formula  space group  case  method  remark  V/N [Å^3/atom]  experimental value
Na3Ag3As2  R-3m  -  AM05  -  23.1  -
Hf2ZrCo  Cmc2_1  under uniaxial strain of -0.8% in the [100] direction  PET-MAD-S 1.6 (machine-learned potential)  -  19.3  -
Nb2Cr3Fe  R-3m  -  r²SCAN  doubtful  13.7  -
TaNb2WC4  R-3m  R-3m order with 40% unlike pairs  r²SCAN  -  11.0  -
Ru4Rh  I4/m  -  r²SCAN  -  13.6  -
ordered Sc3Al0.5Ga0.5O  Fmmm  under uniaxial strain of -1% in the [010] direction  r²SCAN  -  16.9  -
RaMgSbH  P3m1  -  r²SCAN  -  27.4  -
Mo2In2C  P6_3/mmc  biaxially strained by +2% in the (0001) plane  MACE-MPA-0 (machine-learned potential)  -  16.9  -
In4Al2N3As3  P3m1  under an applied pressure of 6 GPa  PET-MAD-S 1.6 (machine-learned potential)  -  18.4  -
Co2Pt5Ni3  C2/m  biaxially strained by -0.8% in the (001) plane  PET-OMat-S (machine-learned potential)  -  13.3  -
B8 MgTe  -  biaxially strained by +1.5% in the (0001) plane  M06-SX  -  26.5  unstrained MgTe (P63mc): volume = 33.00 Å³/atom (diffraction)
ordered BaCuP0.5As0.5  P-6m2  -  r²SCAN  -  24.2  -
ordered In0.125Ga0.375Al0.5Se  P3m1  -  rev-vdW-DF2  -  25.6  -
AuZn2Ge  P4/mmm  -  PBEsol+D3(BJ)  -  15.3  -
Zr2TiWS8  P-3m1  -  rev-vdW-DF2  -  20.2  -
ordered HgBeSe0.5Te1.5  P3m1  -  MACE-MPA-0 (machine-learned potential)  -  28.0  -
TaMo  Pm-3m  -  PET-OMat-S (machine-learned potential)  -  16.8  -
TiNb4  I4/m  -  r²SCAN  -  17.8  -
GdSc2ZnN  P4/mmm  under an applied pressure of 10 GPa  HSE06  -  17.3  -
Sc6Ru4CuAu  I4/mmm  -  PBEsol  -  16.5  -
Pd7Cd  Fm-3m  biaxially strained by +1.2% in the (110) plane  HSE06  -  15.6  -
CrMoN2  P4/mmm  -  PBEsol  -  9.3  -
CoGe  P63/mmc  -  r²SCAN  -  13.3  -
bcc Sr  -  -  PBEsol+D3  -  50.9  Sr (Fm-3m): volume = 56.32 Å³/atom (diffraction)